First-principles data

Compound & Space group & Theory & Remark & Result & measured \\
\hline
Ti$_{2}$LiO$_{4}$ & Imma & r2SCAN+U & - & highest magnetic moment on any atom 0.52 μ_B; magnetization 0.00 T; energy by which FM order is favored over the best competing order -6 meV per magnetic atom & - \\
Bi2TcO5 & C2/m & r²SCAN & - & highest magnetic moment on any atom 1.20 μ_B; magnetization 0.00 T; energy by which FM order is favored over the best competing order -199.4 meV per magnetic atom & - \\
Pt$_{2}$GdSi$_{2}$ & P4/nmm & r2SCAN+rVV10 & the magnetic order is undecided & highest magnetic moment on any atom 7.09 μ_B; magnetization 0.00 T; modulus of the electron spin polarization P(E$_{F}$) 0.0 %; energy by which FM order is favored over the best competing order -2 meV per magnetic atom & - \\
Cr$_{3}$Fe$_{2}$Cu$_{5}$O$_{10}$ & C2/m & HSE06 & - & highest magnetic moment on any atom 4.04 μ_B; magnetization 0.00 T; energy by which FM order is favored over the best competing order -16 meV per magnetic atom & - \\
Tc$_{2}$MnO$_{8}$ & C2/c & r²SCAN & - & highest magnetic moment on any atom 4.02 μ_B; magnetization 0.00 T; energy by which FM order is favored over the best competing order -12 meV per magnetic atom & - \\
KNiAlF6 & Imma & r2SCAN+U & - & highest magnetic moment on any atom 1.75 μ_B; magnetization 0.00 T; energy by which FM order is favored over the best competing order -3 meV per magnetic atom & - \\
CrLi$_{2}$Cl$_{2}$F$_{2}$ & Fdd2 & r2SCAN+U & - & highest magnetic moment on any atom 3.04 μ_B; magnetization 0.00 T; energy by which FM order is favored over the best competing order -3.5 meV per magnetic atom & - \\
RuRbCl$_{6}$ & R$\bar{3}$ & r2SCAN+rVV10 & - & highest magnetic moment on any atom 1.73 μ_B; magnetization 0.00 T; energy by which FM order is favored over the best competing order -34 meV per magnetic atom & - \\
copper germanate & Pnma & r²SCAN & - & highest magnetic moment on any atom 0.64 μ_B; magnetization 0.00 T; energy by which FM order is favored over the best competing order -48.9 meV per magnetic atom & - \\
YMn2O6H & Cm, No. 8 & r2SCAN+rVV10 & - & highest magnetic moment on any atom 2.41 μ_B; magnetization 0.00 T; energy by which FM order is favored over the best competing order -28 meV per magnetic atom & - \\
FeLi$_{2}$F$_{4}$ & P4$_{1}$ & r2SCAN+U & the magnetic order is undecided & highest magnetic moment on any atom 3.43 μ_B; magnetization 0.63 T; energy by which FM order is favored over the best competing order 0.0 meV per magnetic atom & - \\
mercury chromium selenide & Imma & r²SCAN & - & highest magnetic moment on any atom 3.03 μ_B; magnetization 0.44 T; modulus of the electron spin polarization P(E$_{F}$) 100 %; energy by which FM order is favored over the best competing order 22 meV per magnetic atom & HgCr2Se4 (Fd-3m): ordered moment 3 μB (for Cr, 2 K, saturation magnetization per Cr ion); HgCr2Se4 (spinel, Fd-3m): saturation moment per atom 0.771 μB (4 K) \\
Co$_{2}$O$_{5}$P & Imma & r2SCAN+U & - & highest magnetic moment on any atom 2.48 μ_B; magnetization 0.68 T & - \\
InPt$_{4}$Gd & F$\bar{4}$3m & r²SCAN & the magnetic order is undecided & highest magnetic moment on any atom 7.04 μ_B; magnetization 0.75 T; modulus of the electron spin polarization P(E$_{F}$) 7 %; energy by which FM order is favored over the best competing order 0.0 meV per magnetic atom & - \\
VSBr3 & Cmm2 & r2SCAN+U+rVV10 & the magnetic order is undecided & highest magnetic moment on any atom 1.68 μ_B; magnetization 0.13 T; modulus of the electron spin polarization P(E$_{F}$) 22 %; energy by which FM order is favored over the best competing order 1 meV per magnetic atom & - \\
manganese diphosphide & Pnnm & PBE & - & highest magnetic moment on any atom 0.98 μ_B; magnetization 0.29 T; modulus of the electron spin polarization P(E$_{F}$) 100 %; energy by which FM order is favored over the best competing order 19 meV per magnetic atom & - \\
FeO$_{3}$H$_{2}$ & P1 & r2SCAN+U & - & highest magnetic moment on any atom 3.87 μ_B; magnetization 0.00 T; energy by which FM order is favored over the best competing order -3 meV per magnetic atom & - \\
CrCoAs & P4/nmm & PBE & - & highest magnetic moment on any atom 2.59 μ_B; magnetization 0.00 T; modulus of the electron spin polarization P(E$_{F}$) 0.0 %; energy by which FM order is favored over the best competing order -76 meV per magnetic atom & - \\
NiLi$_{4}$TeO$_{6}$ & C2/m & r²SCAN & - & highest magnetic moment on any atom 1.64 μ_B; magnetization 0.00 T; energy by which FM order is favored over the best competing order -3 meV per magnetic atom & - \\
BaGdAuSe3 & Cmcm & r²SCAN & the magnetic order is undecided & highest magnetic moment on any atom 6.98 μ_B; magnetization 0.00 T; energy by which FM order is favored over the best competing order 0.0 meV per magnetic atom & - \\
ferrous fluoride & Pbcn & PBE & - & highest magnetic moment on any atom 3.38 μ_B; magnetization 0.00 T; energy by which FM order is favored over the best competing order -51 meV per magnetic atom & FeF2 (amorphous): saturation moment per atom 1.3 μB (film, approximate; saturated at high field, below 21 K, magnetization); FeF2 (rutile, P42/mnm): ordered moment 4.05 μB (powder, for Fe, neutron diffraction) \\
Pt$_{2}$LuGd$_{2}$ & C2/m & r²SCAN & the magnetic order is undecided & highest magnetic moment on any atom 7.25 μ_B; magnetization 0.00 T; modulus of the electron spin polarization P(E$_{F}$) 0.0 %; energy by which FM order is favored over the best competing order -1 meV per magnetic atom & - \\
PdKF$_{3}$ & Pnma & PBE & - & highest magnetic moment on any atom 0.93 μ_B; magnetization 0.00 T; energy by which FM order is favored over the best competing order -88 meV per magnetic atom & - \\
HfNiCl$_{6}$ & R$\bar{3}$ & r2SCAN+U & - & highest magnetic moment on any atom 1.70 μ_B; magnetization 0.00 T; energy by which FM order is favored over the best competing order -2 meV per magnetic atom & - \\
KCaCrF6 & R3 & r2SCAN+U & the magnetic order is undecided & highest magnetic moment on any atom 2.41 μ_B; magnetization 0.00 T; energy by which FM order is favored over the best competing order 0.0 meV per magnetic atom & - \\
Ni$_{2}$Sr$_{2}$GeP & Pnma & r2SCAN+rVV10 & the magnetic order is undecided & highest magnetic moment on any atom 0.29 μ_B; magnetization 0.08 T; modulus of the electron spin polarization P(E$_{F}$) 25 % & - \\
Pb$_{3}$Eu & Pm$\bar{3}$m & r2SCAN+rVV10 & - & highest magnetic moment on any atom 6.89 μ_B; magnetization 0.00 T; modulus of the electron spin polarization P(E$_{F}$) 0.0 %; energy by which FM order is favored over the best competing order -23 meV per magnetic atom & - \\
MnCuS$_{2}$ & Pna2$_{1}$ & r²SCAN & - & highest magnetic moment on any atom 3.91 μ_B; magnetization 0.61 T; modulus of the electron spin polarization P(E$_{F}$) 100 %; energy by which FM order is favored over the best competing order 58 meV per magnetic atom & - \\
Fe$_{2}$LaGe$_{2}$ & I4/mmm & PBE & - & highest magnetic moment on any atom 1.29 μ_B; magnetization 0.00 T; modulus of the electron spin polarization P(E$_{F}$) 0.0 %; energy by which FM order is favored over the best competing order -75 meV per magnetic atom & - \\
VOClF & Ima2 & r2SCAN+U & - & highest magnetic moment on any atom 0.75 μ_B; magnetization 0.17 T; energy by which FM order is favored over the best competing order 2.8 meV per magnetic atom & - \\
Fe$_{2}$Na$_{3}$O$_{6}$ & P1 & r²SCAN & the magnetic order is undecided & highest magnetic moment on any atom 3.03 μ_B; magnetization 0.09 T; energy by which FM order is favored over the best competing order -68 meV per magnetic atom & - \\
Mn$_{2}$MoB$_{4}$ & Immm & PBE & - & highest magnetic moment on any atom 1.67 μ_B; magnetization 0.68 T; modulus of the electron spin polarization P(E$_{F}$) 44 %; energy by which FM order is favored over the best competing order 26 meV per magnetic atom & - \\